C2H12F6N6Ti (C2/m), +2.4% biaxial strain in the (001) plane
functional: SevenNet-0+D3(BJ) (machine-learned potential)
atomic volume: 10.0 Å^3/atom

AgAu2Cu2Pd3 (R3m, rhombohedral)
functional: EAM (force field)
atomic volume: 15.1 Å^3/atom

AlAuMg2Te4 (I-42m, tetragonal)
functional: DFT (PBEsol)
atomic volume: 31.3 Å^3/atom

PbSe2Sn (P4/mmm, tetragonal)
functional: PET-OMAD-S (machine-learned potential)
atomic volume: 27.4 Å^3/atom

NbMo3SSe7 (Pm)
functional: GFN1-xTB (tight binding)
remark: doubtful: it relaxed to a cell whose proportions differ from the given one's by over 8%
atomic volume: 18.9 Å^3/atom

B4Mg (Pnma, orthorhombic)
functional: DFT (PBEsol)
atomic volume: 8.8 Å^3/atom
experiment: volume 9.04 Å³/atom (diffraction)

Ni5S2Ti (I4/mmm, tetragonal)
functional: rev-vdW-DF2
atomic volume: 13.7 Å^3/atom

2H-AlCuO2 (P6_3/mmc, hexagonal), [11-20] axis strained uniaxially by +0.8%
functional: hybrid DFT (HSE06)
atomic volume: 10.0 Å^3/atom
experiment: unstrained AlCuO2 (P63/mmc): volume 9.99 Å³/atom (diffraction)

SnZn7S7Se (P3m1)
functional: DFT (PBEsol)
atomic volume: 20.7 Å^3/atom

Cd3SbCl3 (Pm)
functional: DFT (r2SCAN)
atomic volume: 33.8 Å^3/atom

Au7Al3 (C2/m)
functional: EAM (force field)
remark: doubtful: it relaxed to a cell whose proportions differ from the given one's by over 8%
atomic volume: 17.0 Å^3/atom

Ta3Ru (P4/mmm), -0.75% biaxial strain in the (001) plane
functional: MACE-MPA-0 (machine-learned potential)
atomic volume: 16.9 Å^3/atom

N3Ta2W (P3, trigonal), biaxially strained by -1.5% in the (0001) plane
functional: PET-OMAD-S (machine-learned potential)
atomic volume: 10.8 Å^3/atom

C4H12F4O2Se2Pb2 (P-1, triclinic), at 4.5 gigapascals
functional: r2SCAN+rVV10
atomic volume: 9.7 Å^3/atom

SrTeO3 (P21/c)
functional: MACE-MPA-0 (machine-learned potential)
atomic volume: 18.1 Å^3/atom
experiment: SrTeO3 (C2): volume 17.89 Å³/atom (295 K, diffraction)

Au2EuMg2 (I4/mmm, tetragonal)
functional: MACE-MPA-0 (machine-learned potential)
atomic volume: 23.5 Å^3/atom

CsAlCl2Br2 (R3m)
functional: DFT (r2SCAN)
atomic volume: 30.8 Å^3/atom

Ba2CaOP2Sr (Immm, orthorhombic)
functional: AM05
atomic volume: 26.6 Å^3/atom

CoCuO7Sb2 (C2, monoclinic), at 8 gigapascals
functional: DFT (r2SCAN)
atomic volume: 11.3 Å^3/atom

GaIn6P2Sb5 (R3m, rhombohedral), at 6 gigapascals
functional: PET-OMat-S (machine-learned potential)
atomic volume: 29.2 Å^3/atom

M-carbon (C)
functional: GFN1-xTB (tight binding)
atomic volume: 5.8 Å^3/atom
experiment: C (Fd-3m): volume 5.67 Å³/atom (diffraction)

NiGe (P213)
functional: DFT (r2SCAN)
atomic volume: 12.7 Å^3/atom
experiment: NiGe (Pnma): volume 13.40 Å³/atom (diffraction)

AlB4NP4 (R3m, rhombohedral), at 5 gigapascals
functional: HISS
atomic volume: 11.4 Å^3/atom

cubic Laves phase LaOs2
functional: DFT (PBEsol)
atomic volume: 18.7 Å^3/atom
experiment: volume 19.29 Å³/atom (diffraction)